First-principles data

## Y2TaNbO8 (C2), neutral Y vacancy (site 1 of 2), 24-atom cell, from the pure elements
SevenNet-l3i5 (machine-learned potential) results
formation enthalpy: 13.91 eV

## NiGaS2BrCl, free-standing 2D crystal
PBEsol results
density of electronic states g(E) within roughly 0.4 eV on either side of the Fermi level: 0.401 states/eV per atom
highest spin moment of any atom: 0.043 Bohr magnetons
E_mix (reference: NiGaS2Br2 and NiGaS2Cl2 sheets of the same type): -1.309 meV per atom

## Li2O (Fm-3m), (111) surface, 13.4 Å film
PBEsol+D3 results
EA: 0.91 eV

## rutile GeO2 (P4_2/mnm), (100)-oriented surface, 4.5 Å slab
HSE06 results
theoretical minimum direct band gap: 4.305 eV
observed: bulk GeO2 (rutile, P42/mnm): band gap = 4.68 eV (10 K, optical absorption)

## WSSe (R3m), free-standing 2D crystal, 1-layer-thick film
PBE results
theoretical band gap: 1.81 eV
observed: WSSe (R3m): optical gap = 1.84 eV (film, 1 layer, photoluminescence band centre)

## PdNiSi2 (P2_1), (001)-oriented surface, 4.6 Å slab
PBE results
density of electronic states g(E) within roughly 0.2 eV on either side of the Fermi level: 0.388 states/eV per atom

## GeSb2Te4 (R3m), free-standing 2D crystal, 1-layer-thick film
rev-vdW-DF2 results
remark: doubtful
EA: 4.38 eV

## CsCl-type TiOs, (110)-oriented surface, 6.5 Å slab
PBE results
work function: 4.57 eV

## MgZn2O3 (Imm2), (010)-oriented surface, 9.8 Å slab
PBE results
γ_surf: 0.91 J/m^2

## FeB-type ZrGe, (010)-oriented surface, 3.9 Å slab
PBE results
theoretical band gap: 0.00 eV
observed: bulk ZrGe (Pnma): band gap = 0 eV (metallic, no gap)

## vacancy-ordered double perovskite Cs2PbCl6 (Fm-3m), (111)-oriented surface, 6.3 Å slab
RPBE+D3(BJ) results
theoretical minimum direct band gap: 1.701 eV

## NiAgCu2 (P2_1/m)
PBEsol results
formation energy from the elements: 0.15 eV atom⁻¹

## Sn3SSe5 (R3), sheet, 1 layer
PBE+D3(BJ) results
average electron effective mass: 0.33 m_e

## ZrTaN2 (P-6m2), Ti replacing Zr (TiZr), 1 out of 9
PBE results
remark: doubtful: it includes the strain energy of another functional's geometry
substitution energy: 0.05 eV

## GaAl2Sb3 (Imm2), (010)-oriented surface, 19.6 Å slab
r2SCAN results
theoretical minimum direct band gap: 1.385 eV

## Hf2CN (P4/mmm), (110)-oriented surface, 4.6 Å slab
PBEsol results
work function: 2.75 eV

## 3C-SiC (F-43m)
PBEsol results
atomic volume: 10.3 Å^3/atom
observed: volume = 10.35 Å³/atom (diffraction)

## HfZrO4 (Pmmn), (100)-oriented surface, 5.4 Å slab
rev-vdW-DF2 results
theoretical minimum direct band gap: 2.473 eV

## Li4H3ZnN3 (Imm2), C replacing N (CN) (site 1 of 2), C doping level: 8.33%
revPBE results
M_tot per cell: 1 Bohr magnetons
highest spin moment of any atom: 0.213 Bohr magnetons

## NiAs-type CrTe, (10-10)-oriented surface, 3.5 Å slab
revPBE results
theoretical band gap: 0.00 eV
observed: bulk CrTe (B8_1 (NiAs type), P63/mmc): band gap = 0 eV (metallic, no gap)

## GaAl2N3 (P3m1), O replacing N (ON) (site 5 of 6), 1 out of 24
PBE results
lattice constant a: 3.166 Å
lattice parameter c: 15.35 Å
doped-site bond distance d_avg, averaged over the 4 nearest neighbours: 1.978 Å
lattice volume change on a per-atom basis: 0.910 %

## MnP-type NiSi (Pnma)
PBEsol results
density of electronic states g(E) within roughly 0.2 eV on either side of the Fermi level: 0.285 states/eV per atom

## CoNi2Sn2S2 (C2/m)
r2SCAN results
remark: doubtful: it includes the strain energy of another functional's geometry
E_mix (ref. Ni3Sn2S2 and Co3Sn2S2, both R-3m): 3.831 meV per atom

## MoC (P6_3/mmc), (10-10)-oriented surface, 5.0 Å slab
PBE results
work function: 4.63 eV
observed: MoC (phase not stated): work function = 3.8 eV